DFT results

[LAK] VInO3 (space group R3c, rhombohedral), uniaxially strained by -1.2% along [0001]: net spin moment = 0.40 μ_B/atom
[DFT-PBE] Cu7Mn2P3 (space group P-3c1, trigonal): net spin moment = 0.00 μ_B/atom
[DFT-PBEsol] tetrataenite (FeNi), pressurized to 15 GPa: net spin moment = 1.50 μ_B/atom [measured: Fe0.5Ni0.5 (alloy, Fm-3m) at ambient pressure: saturation moment per atom = 1.65 μB (magnetisation)]
[DFT-PBE] CuNiPt (space group P3m1, trigonal): net spin moment = 0.20 μ_B/atom
[PBE+U] VFe6AgO12 (space group P-1, triclinic): net spin moment = 0.00 μ_B/atom
[DFT-PBE] Pt2Pd2Fe3Mn (space group P4mm, tetragonal), uniaxially strained by -3.6% along [001]: net spin moment = 1.79 μ_B/atom
[DFT-PBEsol] AgTi3 (space group Pm-3m, cubic), -2% (001) biaxial strain (remark: doubtful: differences from other cells or methods may come from unequal k-meshes, smearings or other settings): net spin moment = 0.00 μ_B/atom
[DFT-PBEsol] GdB12 (space group Fm-3m, cubic), uniaxially strained by +1% along [110]: net spin moment = 0.53 μ_B/atom
[SCAN] Ga2InMn9 (space group P-62m, hexagonal) (remark: doubtful): net spin moment = 0.99 μ_B/atom
[vdW-DF-C09] KBiRu2O6 (space group Imm2), -1.5% uniaxial strain along [001]: net spin moment = 0.31 μ_B/atom
[DFT-r2SCAN] CrSb2 (space group Fdd2), -3% biaxial strain in the (010) plane: net spin moment = 0.00 μ_B/atom [measured: unstrained CrSb2 (I4/mcm): saturation moment per atom = 0.4 μB (saturation moment)]
[DFT-PBEsol] Ni2FeMn (space group I-4m2, tetragonal), uniaxial strain ∥ [100]: +1.5%, transverse dimensions constant (remark: not the ground state): net spin moment = 0.60 μ_B/atom
[PBE+D3(BJ)] VSnS4 (space group P-3m1): net spin moment = 0.17 μ_B/atom
[DFT (LDA)] NiCo (space group Imma, orthorhombic): net spin moment = 1.11 μ_B/atom [measured: NiCo (Fm-3m): saturation moment per atom = 1.2 μB (extrapolated to 0 K and infinite field, magnetic induction)]
[DFT-r2SCAN] V3HfO8 (space group C2/m, monoclinic): net spin moment = 0.25 μ_B/atom
[PBE+U] W2FeTlO8 (space group P2/c, monoclinic): net spin moment = 0.00 μ_B/atom
[DFT-r2SCAN] Sn2Co3Mn3 (space group Amm2, orthorhombic), -3% (001) biaxial strain: net spin moment = 1.99 μ_B/atom
[DFT-HSE06] FeTa3S6 (space group P6_322, hexagonal): net spin moment = 0.11 μ_B/atom
[DFT-PBE] Ni6PtFe (space group Pmm2, orthorhombic), -1.5% (001) biaxial strain: net spin moment = 0.87 μ_B/atom
[PBE+U] Ni2CaB2O6 (space group I-42m, tetragonal): net spin moment = 0.00 μ_B/atom
[DFT-r2SCAN] CsLiCrO3 (space group Cmcm): net spin moment = 0.00 μ_B/atom
[AM05] MoMnN2 (space group P6_3/mmc, hexagonal): net spin moment = 0.55 μ_B/atom
[DFT (LDA)] CrHfC (space group P3m1, trigonal): net spin moment = 0.00 μ_B/atom
[DFT-PBEsol] spinel V3O4, -2.4% (001) biaxial strain: net spin moment = 0.93 μ_B/atom